Simulation summary

PET-MAD-S 1.6 (machine-learned potential) predicts that cubic ordered Al$_{0.25}$In$_{0.75}$P (space group P-43m, No. 215) (-2% uniaxial strain parallel to [111]) has a volume of 24.0 Å³ per atom. PBEsol gives PdPtF6 (space group R-3) (-0.5% uniaxial strain along [0001]) a volume of 13.4 Å³ per atom. In the lab, unstrained PdPtF6 (R-3) shows a volume of 13.11 Å³/atom (diffraction). HISS gives InB3As2SbP (space group Pm) a volume of 18.6 Å³ per atom. rVV10 predicts that trigonal SnTiS$_4$ (space group P3m1, No. 156) has a volume of 21.9 Å³ per atom. PBEsol predicts that CaO2 (space group C2/c) (-4.5% biaxial strain in the (001) plane) has a volume of 11.5 Å³ per atom. AM05 predicts that tetragonal In$_5$LiCa (space group P4/mmm, No. 123) has a volume of 24.0 Å³ per atom. LDA predicts that orthorhombic In$_5$NP$_3$As (space group Imm2, No. 44) has a volume of 23.1 Å³ per atom. TM predicts that KInC2O6 (space group R-3) has a volume of 13.2 Å³ per atom. r²SCAN+SOC predicts that hexagonal tungsten carbide (space group P-6m2, No. 187) ((11-20) in-plane biaxial strain of -3%) has a volume of 10.0 Å³ per atom. In the lab, unstrained WC (P-6m2) shows a volume of 10.38 Å³/atom (diffraction). r²SCAN+rVV10 gives orthorhombic ZnPb$_2$O$_3$ (space group Immm, No. 71) a volume of 15.3 Å³ per atom. HSE06 gives ZrPd2Hg (space group Fmmm) a volume of 17.4 Å³ per atom. r²SCAN+rVV10 gives trigonal LiNi$_2$ (space group P-3m1, No. 164) a volume of 10.9 Å³ per atom.